At the PET-OMat-S (machine-learned potential) level, ordered Sn0.5Si0.5O2 in P2 (-1% uniaxial strain along [010]) shows a V/N of 14.7 Å3/atom.
At the DFT-PBE level, CuAu-ordered In0.5Ga0.5P (+3% biaxial strain in the (001) plane) shows a V/N of 24.2 Å3/atom.
At the DFT-PBE level, TiNiZn2 in Fm-3m shows a V/N of 13.6 Å3/atom.
At the DFT-PBEsol level, Cu2O in Pn-3m (+2.4% biaxial strain in the (001) plane) shows a V/N of 12.8 Å3/atom. When unstrained Cu2O (Pn-3m) is measured, the volume is 12.97 Å³/atom (diffraction).
At the MACE-MPA-0 (machine-learned potential) level, ordered In0.75Al0.25P in R3m shows a V/N of 25.1 Å3/atom.
According to MACE-MPA-0 (machine-learned potential), V2RhCoGe2 in Pmn21 has a V/N of 13.7 Å3/atom.
According to PBE+D3(BJ), B2NSb in Cmm2 has a V/N of 14.8 Å3/atom.
At the PET-MAD-S 1.6 (machine-learned potential) level, PbAlS2F in P4/mmm shows a V/N of 17.6 Å3/atom.
At the PET-MAD-S 1.6 (machine-learned potential) level, K2TlIn in F-43m (-1.6% uniaxial strain along [110]) shows a V/N of 32.1 Å3/atom.
According to DFT-PBEsol, MgZnO2 in P3m1 (at 10 GPa) has a V/N of 11.1 Å3/atom.
According to PBE+U, Ni6CuO8 in Fm-3m has a V/N of 9.8 Å3/atom.
At the DFT-PBE level, CdFeO2 in Pmmm shows a V/N of 12.1 Å3/atom.
According to revTPSS, NaCl-type SnSb has a V/N of 28.3 Å3/atom. In experiments on it, the volume is 28.79 Å³/atom (diffraction).
At the PBE+U level, Gd4Sc5Ag5Ge8 in Immm shows a V/N of 21.0 Å3/atom.
According to DFT-PBE, awaruite (FeNi3) has a V/N of 11.1 Å3/atom. In the lab, it shows a volume of 11.14 Å³/atom (diffraction).
At the DFT (r2SCAN) level, BaSrHf2O6 in P4/mmm shows a V/N of 14.1 Å3/atom.
At the Stillinger-Weber (force field) level, ordered Cd0.5Hg0.5S in P3m1 shows a V/N of 25.0 Å3/atom.
At the DFT-PBE level, paraelectric SnPS3 (+0.75% biaxial strain in the (001) plane) shows a V/N of 24.5 Å3/atom. Measurements on unstrained SnPS3 (P21/c) find a volume of 22.66 Å³/atom (diffraction).
At the PET-OMAD-S (machine-learned potential) level, CoNiB2 in P21/m (-2.4% uniaxial strain along [001]) shows a V/N of 7.6 Å3/atom.
At the DFT-PBE level, NbW in Pm-3m shows a V/N of 17.0 Å3/atom.
According to DFT (r2SCAN), Mn3Al in I4/mmm (-1% biaxial strain in the (001) plane) has a V/N of 13.2 Å3/atom.
According to LCBOP (force field), lonsdaleite (C) has a V/N of 5.7 Å3/atom. When it is measured, the volume is 5.56 Å³/atom (diffraction).
At the DFT (LDA) level, Ga2PN in P-4m2 shows a V/N of 15.0 Å3/atom.
According to PET-OMat-S (machine-learned potential), FeB in Pnma (-1% biaxial strain in the (010) plane) has a V/N of 7.9 Å3/atom. As measured, unstrained FeB (Pnma) has a volume of 8.23 Å³/atom (300 K, diffraction).
At the DFT-PBE level, MnPdPtNi in Pmmm shows a V/N of 13.9 Å3/atom.
At the DFT (r2SCAN) level, MnRh2O4 in Fd-3m shows a V/N of 11.4 Å3/atom.
At the PET-OMat-S+D3(BJ) (machine-learned potential) level, KHF2 in I4/mcm (-0.75% uniaxial strain along [100]) shows a V/N of 13.6 Å3/atom. In experiments on unstrained KHF2 (I4/mcm), the volume is 13.68 Å³/atom (diffraction).
At the DFT-PBEsol level, AuCu3-type YIn3 in Pm-3m shows a V/N of 23.8 Å3/atom. Experimentally, it has a volume of 24.33 Å³/atom (diffraction).
At the PET-OMat-S (machine-learned potential) level, Au3Cu5Sn8 in Pm (+1% uniaxial strain along [001]) shows a V/N of 21.2 Å3/atom.
At the DFT-PBE level, FeCd15Al4 in R3 shows a V/N of 21.2 Å3/atom.
At the DFT-PBE level, HfMo3N4 in P-3m1 (-3% biaxial strain in the (0001) plane) shows a V/N of 10.1 Å3/atom.
At the DFT-PBEsol level, RbAlPBr in Cc (+0.5% biaxial strain in the (100) plane) shows a V/N of 31.3 Å3/atom.